Computed values

cubic Ga6Zr2C (Fm-3m, no. 225) (at the lattice parameters of Ti2Ga6C) was studied in DFT-PBEsol, where its DOS near EF (about ±0.2 eV) equals 0.570 states/eV per atom.
tetragonal BiTaNa2O6 (P4/mmm, no. 123) (uniaxial strain ∥ [100]: +2%) was studied in DFT-r2SCAN (remark: doubtful), where its DOS near EF (about ±0.2 eV) equals 0.118 states/eV per atom.
Pd2AuAg (Fm-3m) (on the lattice of Pd2AuIn) was studied in vdW-DF-cx (remark: doubtful), where its DOS near EF (about ±0.2 eV) equals 0.493 states/eV per atom and its mean Fermi velocity ⟨vF⟩ equals 3.230 10⁵ m/s.
Within DFT-PBE, a sheet of TiNbS4 (at the lattice parameters of NbWS4) is found to have a DOS near EF (about ±0.2 eV) of 0.490 states/eV per atom, a spin polarization near EF of 41.30 % and a largest on-site spin moment of 0.298 Bohr magnetons.
CaCoNiBi2 (I-4m2) was studied in DFT-PBE, where its DOS near EF (about ±0.2 eV) equals 0.857 states/eV per atom, its spin polarization near EF equals -40.49 % and its largest on-site spin moment equals 0.798 Bohr magnetons.
rhombohedral Al5Ni2 (R-3m, no. 166) (biaxial ε∥ = +0.8%, (0001) plane) was studied in DFT (LDA), where its DOS near EF (about ±0.2 eV) equals 0.386 states/eV per atom, its strain energy per atom equals 1.197 meV per atom and its mean in-plane stress σ∥ (positive = tensile) equals 1.730 GPa.
tetragonal Si5C3Ge2 (I-4m2, no. 119) was studied in DFT-r2SCAN, where its DOS near EF (about ±0.2 eV) equals 0.192 states/eV per atom.
monoclinic NiCo4Rh (Cm, no. 8) (biaxial ε∥ = +3%, (001) plane) was studied in PW91, where its DOS near EF (about ±0.2 eV) equals 1.032 states/eV per atom, its spin polarization near EF equals -62.61 % and its largest on-site spin moment equals 1.769 Bohr magnetons.
rhombohedral RhRu (R-3m, no. 166) (-2.25% (11-20) biaxial strain, out-of-plane dimension fixed) was studied in DFT-PBEsol (remark: doubtful: the average over energy may be far from the value at the Fermi level itself, and can even change the other way), where its DOS near EF (about ±0.2 eV) equals 0.969 states/eV per atom.
SbAlP2 (R3m) was studied in DFT-PBEsol, where its DOS near EF (about ±0.2 eV) equals 0.149 states/eV per atom and its mean Fermi velocity ⟨vF⟩ equals 4.253 10⁵ m/s.
tetragonal GaCuSi (P4/nmm, no. 129) was studied in DFT (LDA), where its DOS near EF (about ±0.2 eV) equals 0.277 states/eV per atom.
Within DFT-PBE, trigonal ordered W0.25Mo0.75N (P-3m1, no. 164) (biaxial ε∥ = +1%, (0001) plane) is found to have a DOS near EF (about ±0.2 eV) of 0.385 states/eV per atom, a strain energy per atom of 4.338 meV per atom and a mean in-plane stress σ∥ (positive = tensile) of 6.710 GPa.
Within DFT-PBEsol, trigonal Nb4BCP2 (P-3m1, no. 164) is found to have a DOS near EF (about ±0.2 eV) of 0.264 states/eV per atom.
Within MS2, tetragonal Mo2Ti2CN (I-4m2, no. 119) is found to have a DOS near EF (about ±0.2 eV) of 0.821 states/eV per atom.
Within DFT-PBEsol, tetragonal ordered Re3Si0.5Ge0.5C (P4/mmm, no. 123) is found to have a DOS near EF (about ±0.2 eV) of 0.980 states/eV per atom.
Within DFT-PBE, RuNiZnSn (P4mm) is found to have a DOS near EF (about ±0.2 eV) of 0.406 states/eV per atom and a mean Fermi velocity ⟨vF⟩ of 4.987 10⁵ m/s.
tetragonal MoGeSi (I4mm, no. 107) was studied in DFT-PBEsol, where its DOS near EF (about ±0.2 eV) equals 0.141 states/eV per atom.
Within DFT-PBEsol, trigonal MoHfCN (P3m1, no. 156) (biaxial ε∥ = -1.5%, (0001) plane) is found to have a DOS near EF (about ±0.2 eV) of 0.321 states/eV per atom, a mean Fermi velocity ⟨vF⟩ of 4.025 10⁵ m/s, a strain energy per atom of 10.40 meV per atom and a mean in-plane stress σ∥ (positive = tensile) of -10.61 GPa.
rhombohedral NbZrCN (R3m, no. 160) was studied in DFT-PBEsol, where its DOS near EF (about ±0.2 eV) equals 0.334 states/eV per atom and its mean Fermi velocity ⟨vF⟩ equals 6.677 10⁵ m/s.
Measurements on unstrained FeAl (Pm-3m) find an ordered moment of 0 μB (for Fe). Within DFT-PBEsol, FeAl (Pm-3m) (-1% uniaxial strain along [001]) is found to have a DOS near EF (about ±0.2 eV) of 1.068 states/eV per atom, a mean Fermi velocity ⟨vF⟩ of 3.208 10⁵ m/s, a spin polarization near EF of -72.43 %, a largest on-site spin moment of 0.732 Bohr magnetons, a strain energy per atom of 0.749 meV per atom and a longitudinal stress in uniaxial tension (+) or compression (−) of -1.940 GPa.
Mo6BC3 (Amm2) was studied in DFT-PBEsol, where its DOS near EF (about ±0.2 eV) equals 0.556 states/eV per atom.
Within DFT-PBE, rhombohedral AlBNSb (R3m, no. 160) is found to have a DOS near EF (about ±0.2 eV) of 0.141 states/eV per atom.
Within DFT-r2SCAN, rhombohedral Nb2Hf3C5 (R-3m, no. 166) (at 5 GPa) is found to have a DOS near EF (about ±0.2 eV) of 0.273 states/eV per atom.
A sheet of MoTiS2Se2 was studied in DFT-r2SCAN, where its DOS near EF (about ±0.2 eV) equals 0.547 states/eV per atom.
trigonal RePdTe4 (P-3m1, no. 164) was studied in DFT (LDA), where its DOS near EF (about ±0.2 eV) equals 0.906 states/eV per atom.
ZrNiCu (P-62m) (+1.5% uniaxial strain along [1-100]) was studied in DFT (LDA), where its DOS near EF (about ±0.2 eV) equals 0.729 states/eV per atom.
Within DFT-r2SCAN, trigonal ordered IrPtGe0.5Si0.5 (P3m1, no. 156) is found to have a DOS near EF (about ±0.2 eV) of 0.456 states/eV per atom.
Within DFT (LDA), orthorhombic ordered Ta0.75Nb0.25Si (Pmmm, no. 47) is found to have a DOS near EF (about ±0.2 eV) of 0.600 states/eV per atom.
Within DFT-PBE, rhombohedral WHfC2 (R-3m, no. 166) is found to have a DOS near EF (about ±0.2 eV) of 0.282 states/eV per atom and a mean Fermi velocity ⟨vF⟩ of 6.063 10⁵ m/s.
Within revPBE, hexagonal ordered Si0.5Ge0.5 (P63/mmc, no. 194) (remark: doubtful) is found to have a DOS near EF (about ±0.2 eV) of 0.347 states/eV per atom.
Within DFT-PBE, hexagonal Nb2WCN2 (P-6m2, no. 187) is found to have a DOS near EF (about ±0.2 eV) of 0.269 states/eV per atom.
Within rev-vdW-DF2, hexagonal GaSe (P63/mmc, no. 194) (biaxial ε∥ = +3%, (11-20) plane) is found to have a DOS near EF (about ±0.2 eV) of 0.317 states/eV per atom, a strain energy per atom of 16.26 meV per atom and a mean in-plane stress σ∥ (positive = tensile) of 3.563 GPa.